Calculated properties

## Al4Nb10Zn (No. 136), (210) slab
r2SCAN results
surface energy per unit area: 2.42 J/m2

## Rb6Pb6Ti4Si2O21 (P-31m)
r2SCAN results
net spin moment: 0.00 μ_B/atom

## K3NaO6Te2 (No. 147)
r2SCAN+rVV10 results
formation energy from the elements: -1.67 eV per atom

## Mg2AlGe2P5 (C2221)
G0W0@r2SCAN results
calculated minimum direct gap minus fundamental gap from G0W0, excluding exciton binding: 0.13 eV

## Ce4Ir3 (I-43d)
r2SCAN results
volume: 24.0 Å3/atom

## BiHgO2Cl (P21/m)
r2SCAN+D4 results
energy relative to competing phases: 26 meV/atom

## Al4LiNa3Te8 (No. 81)
r2SCAN results
incompressibility: 26 GPa

## BaLaPd2 (No. 11)
r2SCAN results
incompressibility: 45 GPa

## AgIMgSe (No. 29), Li dopant on a Mg site (Li_Mg)
r2SCAN+rVV10, against HSE06's band edges results
depth of the impurity acceptor level above the top of the valence band: 0.71 eV
min(E_T − E_V, E_C − E_T) for the deepest defect level: 0.71 eV

## Ba4Hf2O11Sc2 (No. 123)
r2SCAN results
formation energy from the elements: -3.53 eV per atom

## Ge53Hf (No. 216)
r2SCANh results
mass density: 5.41 g cm⁻³
energy relative to competing phases: 61 meV/atom

## AlAs2LiRb2 (No. 51)
HSE06+D3 results
calculated E_gap: 0.55 eV

## F7VZn (No. 74)
r2SCAN+rVV10 results
mass density: 3.42 g cm⁻³
energy relative to competing phases: 46 meV/atom
crystal binding energy relative to isolated atoms: 4.21 eV per atom

## AsOYZn (No. 129)
r2SCAN results
net spin moment: 0.00 μ_B/atom

## C3Mo2W2 (No. 31), (111) slab
r2SCAN results
surface energy per unit area: 3.05 J/m2

## BBiO5Ra (No. 190)
r2SCAN results
calculated smallest direct band-gap energy E_g,dir: 2.03 eV

## H2Hf3N4 (No. 166)
r2SCAN results
formation energy from the elements: -1.39 eV per atom

## Se2Si (No. 14)
an optimally tuned hybrid with spin-orbit coupling results
calculated E_gap: 4.02 eV
lab value: Se2Si (phase not stated): band gap 2.4 eV

## Ta3Nb3Pb2 (P4mm)
r2SCAN results
net spin moment: 0.00 μ_B/atom

## Li14Ir5B10C10 (R-3m)
r2SCAN+D4 results
remark: the magnetic order is undecided
net spin moment: 0.00 μ_B/atom

## NbO9RbW2 (No. 35)
r2SCAN results
mass density: 6.11 g cm⁻³
energy relative to competing phases: -10 meV/atom
crystal binding energy relative to isolated atoms: 6.27 eV per atom

## CuGaGe2P4 (Pc)
r2SCAN+rVV10 results
volume: 19.2 Å3/atom

## BiH2LiO4 (No. 1)
r2SCAN+D4 results
volume: 10.4 Å3/atom

## cubic Hf3N4
HSE06 results
calculated smallest direct band-gap energy E_g,dir: 1.95 eV
calculated band gap with SOC: 1.83 eV
lab value: band gap 2.05 eV (soft X-ray absorption and emission spectroscopy), band gap 1.8 eV (at an unstated temperature, by x-ray absorption and emission)